First-principles data

## Ba2MgS2Br2 (I4/mmm, tetragonal), +2% biaxial (100) strain at constant perpendicular cell length
PBEsol results
strain energy per atom: 6.248 meV atom⁻¹
average in-plane stress (tensile positive): 1.671 GPa

## Y3Ru2Zn (P4/mmm, tetragonal)
r2SCAN results
average volume per atom: 20.7 Å³ per atom

## BeCd3Se2Te2 (C2)
WC results
CBM effective mass: 0.09 m_0

## SrRh2As2 (I4/mmm), +3.6% uniaxial strain along [001], other dimensions held
HSE06 results
remark: without LO-TO splitting
highest optical phonon frequency at Γ: 253 cm⁻¹

## NaAlS2 (R-3m, rhombohedral)
r2SCAN results
calculated bandgap: 3.13 eV

## Bi3SbIn4O12 (Pm)
HSE06 results
CBM effective mass: 0.63 m_0

## FeCoNi2 (P4/mmm, tetragonal), +2% biaxial (001) strain at constant perpendicular cell length
MEAM (force field) results
lowest Γ-point phonon frequency excluding acoustic modes (imaginary reported as negative): 181.6 cm⁻¹

## W3MoS3Se5 (P3m1, trigonal), under 4.5 GPa pressure
r2SCAN+D3(BJ) results
lowest Γ-point phonon frequency excluding acoustic modes (imaginary reported as negative): 24.38 cm⁻¹

## CoIrNi4Cu2 (I4/mmm)
PBEsol results
energy relative to the composition-weighted average of CoNi2Cu and IrNi2Cu in their P4/mmm forms: -2.065 meV atom⁻¹
ν_H: 0.299
isotropic aggregate V_P: 5.618 km s⁻¹
aggregate shear-wave velocity V_S: 3.009 km s⁻¹
Debye temperature derived from elastic moduli: 448.2 K

## CsRbSr2Bi2 (P4mm, tetragonal)
LDA results
formation energy per atom: -0.75 eV/atom

## AgInSn2 (P4/mmm, tetragonal)
TM results
average volume per atom: 23.2 Å³ per atom

## Heusler NbRu2Al, (001)-plane biaxial strain: +0.5%
r2SCAN+D3(BJ) results
density of states within about 0.2 eV of the Fermi energy: 0.047 states/eV per atom
strain energy per atom: 1.113 meV atom⁻¹
average in-plane stress (tensile positive): 2.472 GPa

## rhombohedral perovskite potassium niobate, (11-20)-plane biaxial strain: +1.6%
MS0 results
average volume per atom: 13.5 Å³ per atom
measured: unstrained KNbO3 (P4mm): volume = 12.98 Å³/atom (diffraction)

## Cd5S4Te (I-4m2)
PBEsol results
length of lattice vector a: 4.228 Å
lattice parameter c: 29.54 Å
crystallographic density D_x: 5.144 g/cm3
nearest-neighbor distance averaged over all atoms: 2.559 Å

## TeN2 (Fd-3m, cubic)
HSE06 results
remark: doubtful
calculated min. direct gap: 0.754 eV

## SnGe2Si5 (P-42m, tetragonal), ε_[001] = -1%, uniaxial
SG4 results
strain energy per atom: 0.693 meV atom⁻¹
applied uniaxial stress (σ > 0 for tension): -0.946 GPa